Calculated properties

When ZrSn2 [P6422] is calculated with MACE-MPA-0 (machine-learned potential), the lowest zone-center optical phonon frequency (negative if imaginary) is 67.16 1/cm. We ran DFT (PBEsol) on In₂SiSTe₂ [P3m1] (remark: doubtful: it relaxed to a cell whose proportions differ from the given one's by over 8%) and found that its enthalpy of formation is -0.15 eV atom⁻¹. We ran DFT (PBEsol) on Ga₅Al₂P₄Sb₃ [R3m] (+2.4% (101̄0) biaxial strain) and found that its volume is 24.5 A^3/atom. We ran EAM (force field) on Fe2Pt3Ni7 [C2/m] and found that its bulk elastic modulus is 199 GPa. We ran MS0 on Cs₂NaVI₆ [P3̄m1] and found that its spin polarisation near the Fermi level is 99.97 % and its maximum local spin moment is 2.016 μB. When Pb₂HfNbO₆ [Fm3̄m] is calculated with DFT-LDA, the DOS within ~0.2 eV of EF is 0.400 states/eV per atom. We ran r2SCAN meta-GGA on L12 PdCu3 [Pm-3m] (+2% uniaxial strain along [001], other dimensions held) and found that its mean nearest-neighbour (NN) spacing is 2.600 Å, its shortest Pd–neighbor distance in the first coordination shell is 2.600 Å and its maximum first-shell Pd–neighbour separation r_max is 2.626 Å. We ran HSE06 hybrid DFT on Y4CuAuZn2 [Pmm2] (remark: doubtful: it includes the strain energy of another functional's geometry) and found that its enthalpy of formation is -0.50 eV atom⁻¹. We ran DFT (PBEsol) on NiAs-type PdSb and found that its volume is 20.2 A^3/atom. Experiment gives it a volume of 20.10 Å³/atom (diffraction). We ran DFT (PBEsol) on Zn2P2O7 [P21/c] and found that its computed minimum vertical band gap is 4.301 eV. We ran PBEsol+D3(BJ) on C₄H₁₂Br₄CuN₂ [C2/c] (6 GPa) and found that its net magnetization is 0.04 μB/atom. We ran DFT (PBEsol) on CoNiAl₂ [Fm3̄m] (cell parameters taken from NiAgAl₂) and found that its DOS within ~0.2 eV of EF is 0.648 states/eV per atom, its Fermi-surface average of vF is 3.931 10⁵ m/s, its spin polarisation near the Fermi level is -24.60 % and its maximum local spin moment is 0.697 μB. We ran mBEEF on Sc₂AuTl [P4/mmm] and found that its DOS within ~0.2 eV of EF is 0.621 states/eV per atom and its Fermi-surface average of vF is 4.432 10⁵ m/s. We ran r2SCAN meta-GGA on SnCdO₂ [P2₁/m] and found that its effective mass of electrons is 0.42 m₀. When LaGaPBi [C222₁] is calculated with PET-MAD-S 1.6 (machine-learned potential), the Voigt–Reuss–Hill shear modulus is 32.22 GPa, the polycrystalline Young's modulus (Hill) is 82.45 GPa, the Hill-averaged Poisson ratio is 0.280, the longitudinal sound velocity vl (polycrystalline) is 3.818 km s⁻¹, the polycrystalline shear wave velocity is 2.112 km s⁻¹ and the θD from elastic constants is 237.1 K. When Rh₆AgCu [C2/m] is calculated with DFT (PBEsol), the enthalpy of formation is 0.15 eV atom⁻¹. When an atomically thin sheet of Hg₆TeS₃Se₂ (both in-plane lattice constants changed by +0.8%) is calculated with HSE06@PBE, the computed band-gap energy is 0.99 eV. When β-W-type Nb₃In (uniaxial strain ∥ [110]: +1.5%) is calculated with PET-OMat-S (machine-learned potential), the volume is 19.0 A^3/atom. Experiment gives unstrained Nb3In (Pm-3n) a volume of 18.64 Å³/atom (diffraction). When LiNbIrGa [F4̄3m] is calculated with DFT (PBEsol), the effective mass of electrons is 0.28 m₀. When Cd4SSe2Te [I-4m2] is calculated with r2SCAN meta-GGA, the volume is 23.8 A^3/atom. We ran MVS on AlIn2Se3 [P1] (+3.6% uniaxial strain along [010]) and found that its computed band-gap energy is 1.77 eV. When Ni₃ZnO₇ [R3̄] (-1% (0001) biaxial strain) is calculated with r2SCAN meta-GGA, the effective mass of electrons is 1.44 m₀. We ran r2SCAN meta-GGA on CeRu₂BP [Cmcm] and found that its volume is 15.4 A^3/atom. We ran HSE06 hybrid DFT on Rb₃NbSe₃Te [Cmc2₁] (ordered, space group Cm, 40% unlike pairs) and found that its computed band-gap energy is 2.42 eV.